Computed values

[r²SCAN] UNiSi (space group Pnma): largest atom-resolved magnetic moment = 1.39 μB, magnetization = 0.00 T, magnitude of the spin polarisation P at the Fermi energy = 0.0 %, energy by which FM order is favored over the best competing order = -16 meV per magnetic atom
[r2SCAN+U] Co3F8 (space group C2/m): largest atom-resolved magnetic moment = 3.07 μB, magnetization = 0.44 T, energy by which FM order is favored over the best competing order = -43 meV per magnetic atom
[r2SCAN+U+rVV10] CdI2-type TiCl2 (space group P-3m1): largest atom-resolved magnetic moment = 1.54 μB, magnetization = 0.00 T, energy by which FM order is favored over the best competing order = -30 meV per magnetic atom
[r²SCAN] HfTiGe (space group I4/mmm): largest atom-resolved magnetic moment = 0.71 μB, magnetization = 0.00 T, magnitude of the spin polarisation P at the Fermi energy = 0.0 %, energy by which FM order is favored over the best competing order = -10 meV per magnetic atom
[r²SCAN] Y2Co15Zn2 (space group R-3m): largest atom-resolved magnetic moment = 1.90 μB, magnetization = 1.19 T, magnitude of the spin polarisation P at the Fermi energy = 58 %, energy by which FM order is favored over the best competing order = 131 meV per magnetic atom
[r²SCAN] W6Co7 (space group R-3m): largest atom-resolved magnetic moment = 1.87 μB, magnetization = 0.42 T, magnitude of the spin polarisation P at the Fermi energy = 10 %, energy by which FM order is favored over the best competing order = -7 meV per magnetic atom
[HSE06+D3] LiRuWO6 (space group Pbcn): largest atom-resolved magnetic moment = 1.47 μB, magnetization = 0.00 T, energy by which FM order is favored over the best competing order = -88 meV per magnetic atom
[r2SCAN+U+rVV10] MnGe3O7 (space group R-3): largest atom-resolved magnetic moment = 4.20 μB, magnetization = 0.00 T, energy by which FM order is favored over the best competing order = -2 meV per magnetic atom
[r2SCAN+U] Tl2MnO3 (space group C2/c): largest atom-resolved magnetic moment = 2.61 μB, magnetization = 0.00 T, energy by which FM order is favored over the best competing order = -56 meV per magnetic atom
[r²SCAN] CuV2O6 (space group I4122): largest atom-resolved magnetic moment = 0.66 μB, magnetization = 0.04 T, energy by which FM order is favored over the best competing order = 0.9 meV per magnetic atom [expt.: CuV2O6 (P-1): ordered moment = 0.72 μB (for Cu, assuming one of two possible magnetic structures, extrapolated to 0 K, by neutron diffraction, on a powder)]
[r²SCAN] LiMn2N2 (space group P63/mmc): largest atom-resolved magnetic moment = 2.94 μB, magnetization = 0.00 T, magnitude of the spin polarisation P at the Fermi energy = 0.0 %, energy by which FM order is favored over the best competing order = -420.5 meV per magnetic atom
[GGA-PBE] LiSrGdTe3 (space group Cmcm): largest atom-resolved magnetic moment = 6.91 μB, magnetization = 0.00 T, energy by which FM order is favored over the best competing order = -3 meV per magnetic atom
[r2SCAN+U] TlPdCrF6 (space group Pmmm): largest atom-resolved magnetic moment = 2.46 μB, magnetization = 0.00 T, energy by which FM order is favored over the best competing order = -78 meV per magnetic atom
[r2SCAN+U+rVV10] RbFeCl4 (space group P21) (remark: the magnetic order is undecided): largest atom-resolved magnetic moment = 3.89 μB, magnetization = 0.00 T, energy by which FM order is favored over the best competing order = 0.0 meV per magnetic atom
[r2SCAN+U+rVV10] dinickel orthosilicate (space group Cmmm): largest atom-resolved magnetic moment = 1.66 μB, magnetization = 0.00 T, energy by which FM order is favored over the best competing order = -92 meV per magnetic atom [expt.: Ni2SiO4 (Pnma): ordered moment = 2.03 μB (for Ni, 2 K, neutron powder diffraction)]
[r2SCAN+U+rVV10] TlMnCrI6 (space group P-31c): largest atom-resolved magnetic moment = 4.61 μB, magnetization = 0.29 T, energy by which FM order is favored over the best competing order = 22.1 meV per magnetic atom
[r2SCAN+rVV10] KTiSb (space group P4/nmm) (remark: the magnetic order is undecided): largest atom-resolved magnetic moment = 1.47 μB, magnetization = 0.27 T, magnitude of the spin polarisation P at the Fermi energy = 97 %, energy by which FM order is favored over the best competing order = 0.3 meV per magnetic atom
[r²SCAN] GdCdAl3 (space group I4mm): largest atom-resolved magnetic moment = 7.19 μB, magnetization = 0.00 T, magnitude of the spin polarisation P at the Fermi energy = 0.0 %, energy by which FM order is favored over the best competing order = -21 meV per magnetic atom
[r2SCAN+U] KCoFe3O7 (space group P3): largest atom-resolved magnetic moment = 3.89 μB, magnetization = 0.00 T, energy by which FM order is favored over the best competing order = -324 meV per magnetic atom
[r²SCAN] K4CuO4 (space group C2/m): largest atom-resolved magnetic moment = 0.23 μB, magnetization = 0.07 T, energy by which FM order is favored over the best competing order = 0.0 meV per magnetic atom
[r2SCAN+rVV10] Cs8Co2Se6I3 (space group P1) (remark: the magnetic order is undecided): largest atom-resolved magnetic moment = 2.31 μB, magnetization = 0.00 T, energy by which FM order is favored over the best competing order = -17 meV per magnetic atom
[r2SCAN+U] AgWF8 (space group Pm): largest atom-resolved magnetic moment = 0.36 μB, magnetization = 0.00 T, energy by which FM order is favored over the best competing order = -35 meV per magnetic atom
[r2SCAN+U] ZnCoF6 (space group R-3): largest atom-resolved magnetic moment = 0.93 μB, magnetization = 0.00 T, energy by which FM order is favored over the best competing order = -1 meV per magnetic atom
[r²SCAN] La2ZnIrO6 (space group P21/c) (remark: the magnetic order is undecided): largest atom-resolved magnetic moment = 0.47 μB, magnetization = 0.09 T, energy by which FM order is favored over the best competing order = 1 meV per magnetic atom [expt.: ordered moment = 0.87 μB (monoclinic double perovskite, for Ir, 1.8 K, neutron powder diffraction)]